Calculated properties

DFT (PBEsol) run on CdAg2Se4 [I4_1/a] finished: ΔHf = -0.1 eV per atom
MS-B86bl run on GaZn3Mg4 [P4/mmm] (remark: doubtful: it includes the strain energy of another functional's geometry) finished: ΔHf = -0.1 eV per atom
DFT (PBEsol) run on NaAsSe2 [R-3m] finished: ΔHf = -0.5 eV per atom
AM05 run on AlTiTa [P4/nmm] (remark: doubtful: it includes the strain energy of another functional's geometry) finished: ΔHf = -0.1 eV per atom
rSCAN run on PVO4 [I4_1/amd] (remark: doubtful: it includes the strain energy of another functional's geometry) finished: ΔHf = -2.5 eV per atom
r2SCAN+SOC run on Cd2Be2SeTe3 [Amm2] finished: ΔHf = -0.5 eV per atom
r2SCAN+D3(BJ) run on HfSe2Br2 [P-1] finished: ΔHf = -1.4 eV per atom
HSE06 hybrid DFT run on Pd2In [Fd-3m] (remark: doubtful: it includes the strain energy of another functional's geometry) finished: ΔHf = -0.3 eV per atom; vs measured: Pd2In (Pnma): formation enthalpy = -181.2 kJ/mol (powder, 320 K, liquid-tin solution calorimetry)
MS2 run on RhCuMo2 [P4/mmm] (remark: doubtful: it includes the strain energy of another functional's geometry) finished: ΔHf = 0.1 eV per atom
PET-OMat-S (machine-learned potential) run on BIn3N3P [Amm2] finished: ΔHf = 0.0 eV per atom
DFT (PBEsol) run on KCsSe [P4/nmm] finished: ΔHf = -1.1 eV per atom
r2SCAN+SOC run on Tl2YLaS4 [P2/m] finished: ΔHf = -1.7 eV per atom
optPBE-vdW run on Rb3CsBr8 [Cm] finished: ΔHf = -1.5 eV per atom
HSE06 hybrid DFT run on GaAl3Rb4Si2Ge2 [Imm2] finished: ΔHf = -0.1 eV per atom
DFT (PBEsol) run on Sr6S5 [C2/m] finished: ΔHf = -2.0 eV per atom
DFT (PBEsol) run on Ag2SiS2Te [Imm2] finished: ΔHf = -0.3 eV per atom